Calculated properties

Formula & Space group & System & Method & Remark & Result & experiment \\
\hline
trigonal Ga$_2$AlPN$_2$ & P3m1 & - & r2SCAN meta-GGA & - & formation energy from the elements -0.51 eV atom⁻¹ & - \\
monoclinic wolframite scandium orthoniobate & - & - & HSE06 hybrid DFT & - & computed band gap 5.14 eV & band gap = 4.8 eV (monoclinic wolframite-type, powder, UV-vis diffuse reflectance) \\
trigonal MgCd$_3$SeTe$_3$ & P3m1 & - & PET-MAD-S 1.6 (machine-learned potential) & without LO-TO splitting & top zone-centre optical mode 268 1/cm & - \\
hexagonal molybdenum(IV) telluride & - & (0001) plane strained biaxially by -1% & HSE06 hybrid DFT & - & computed band gap 1.21 eV & unstrained MoTe2 (2H, P63/mmc): band gap = 1.0 eV (indirect, bulk) \\
WTiSi2 & P4mm & - & DFT (PBEsol) & - & Θ$_D$ (elastic) 520.6 K & - \\
Ti2AlSn & I-4m2 & - & r2SCAN meta-GGA & - & average volume per atom 17.7 A^3/atom & - \\
Nb2AgC & P63/mmc & - & PET-OMat-S (machine-learned potential) & - & stiffness matrix element C44 47.16 GPa; polycrystalline Poisson's ratio ν (Hill average) 0.312; longitudinal wave speed c$_L$ in a polycrystal 5.218 km s⁻¹; transverse elastic wave velocity in the polycrystal 2.725 km s⁻¹; Θ$_D$ (elastic) 364.5 K & - \\
hexagonal BaPt$_3$Ag$_2$ & P6/mmm & same cell size and shape as BaPt$_3$Cu$_2$ & MACE-MPA-0 (machine-learned potential) & without LO-TO splitting & top zone-centre optical mode 283 1/cm & - \\
zinc-blende gallium(III) antimonide & - & - & mBEEF & doubtful: the gap is so narrow that the bands may be crossed or inverted & computed band gap 0.10 eV & band gap = 0.68 eV (sphalerite, 298 K) \\
rhombohedral ScInSb$_2$S$_6$ & R3m & (0001) plane strained biaxially by +3% & r2SCAN+rVV10 & - & strain component in the direction normal to (0001) -2.517 % & - \\
monoclinic Ca$_2$Ge$_2$PAs$_3$ & C2 & - & r2SCAN meta-GGA & - & formation energy from the elements -0.62 eV atom⁻¹ & - \\
Sr2CaMg3 & P4/mmm & - & DFT (PBEsol) & - & ρ × λ parallel to the c axis 15.01 10⁻¹⁶ Ω m² & - \\
hexagonal ordered LaTe$_{0.5}$S$_{0.5}$ & P6$_3$/mmc & - & WC & - & average volume per atom 28.9 A^3/atom & - \\
rhombohedral Be$_2$Zn$_3$Se$_3$Te$_2$ & R3m & - & DD-PBE0+SOC & - & computed lowest direct band-gap energy E$_{dir}$ 1.445 eV & - \\
orthorhombic Ga$_3$AlP$_2$Sb$_2$ & Cmm2 & +1.5% [001] uniaxial strain & B3LYP & - & computed band gap 1.11 eV & - \\
tetragonal Nb$_2$PtPd & P4/mmm & - & r2SCAN-L & - & average volume per atom 16.4 A^3/atom & - \\
B3 beryllium sulphide & - & - & MS-PBEl & - & average volume per atom 14.6 A^3/atom & - \\
monoclinic Cs$_3$KAuI$_2$Cl & Pm & same cell size and shape as Cs$_3$RbAuI$_2$Cl & HSE06 hybrid DFT & - & computed band gap 3.92 eV & - \\
Ga2SeS & R3m & - & PET-MAD-S 1.6+D3(BJ) (machine-learned potential) & - & formation energy from the elements -0.76 eV atom⁻¹ & - \\
tetragonal LaTa$_2$Ge$_2$ & I4/mmm & - & HSE06 hybrid DFT & doubtful: it includes the strain energy of another functional's geometry & formation energy from the elements -0.64 eV atom⁻¹ & - \\
trigonal Pt$_2$Cd$_3$ & P$\bar{3}$m1 & - & HSE06 hybrid DFT & - & average volume per atom 20.0 A^3/atom & - \\
tetragonal AuIn$_3$P$_2$Te$_2$ & P$\bar{4}$m2 & - & r2SCAN meta-GGA & without LO-TO splitting & top zone-centre optical mode 302 1/cm & - \\
triclinic GaClBr$_2$ & P1 & - & HSE06+D3(BJ) & - & computed band gap 3.80 eV & - \\
monoclinic InGa$_2$Al$_3$As$_4$Sb$_2$ & Cm & +1.5% [100] uniaxial strain & PET-OMAD-S (machine-learned potential) & without LO-TO splitting & top zone-centre optical mode 341 1/cm & - \\
Ba2CaSnS4 & P2/m & - & DFT (PBEsol) & - & maximum zone-centre vibrational frequency of the computational cell 234.4 1/cm & - \\
orthorhombic ScZn$_2$ & Cmmm & - & PET-MAD-S 1.6 (machine-learned potential) & - & formation energy from the elements -0.43 eV atom⁻¹ & - \\
tetragonal NaBaAgSnS$_4$ & I$\bar{4}$ & at a pressure of 1 GPa & r2SCAN meta-GGA & - & relative change in volume ΔV/V$_0$ -2.426 % & - \\
BaMg6Al2 & P4/mmm & - & HSE06 hybrid DFT & doubtful & density of states within about 0.2 eV of the Fermi energy 0.322 states/eV per atom & - \\
rhombohedral NaRuPb$_2$O$_6$ & R3 & - & DFT (PBEsol) & - & average volume per atom 13.5 A^3/atom & - \\
rhombohedral Cu$_2$SnCl$_6$ & R3 & - & DFT (PBEsol) & - & hole effective mass m$_h$* harmonically averaged over directions 3.039 m_e & - \\
Sn2BiSbSe5 & R3m & - & DFT-LDA & - & computed band gap 0.00 eV & - \\
trigonal lithium indium ditelluride & P$\bar{3}$m1 & - & PBE0+SOC & without LO-TO splitting & top zone-centre optical mode 239 1/cm & - \\